formula  case  theory  calculated band gap Eg [eV]  experiment
1T-niobium(IV) sulfide  +2.4% uniaxial deformation along [1-100]  OFR2  0.00  unstrained NbS2 (P63/mmc): band gap 0 eV (a metal, no gap)